## rhombohedral PtCoW2Nb4 (space group R-3m)
GGA-PBEsol results
atomic volume: 15.9 Å³ per atom

## orthorhombic carbon tetrafluoride (space group Cmc2_1), at p = 2 GPa
rev-vdW-DF2 results
atomic volume: 11.2 Å³ per atom
experiment: CF4 (C2/c) at ambient pressure: volume 13.28 Å³/atom (diffraction)

## monoclinic Pt4CoNi3 (space group C2/m)
PET-OMat-S (machine-learned potential) results
atomic volume: 13.3 Å³ per atom

## hexagonal FeRe3 (space group P6_3/mmc)
PET-OMat-S (machine-learned potential) results
atomic volume: 14.0 Å³ per atom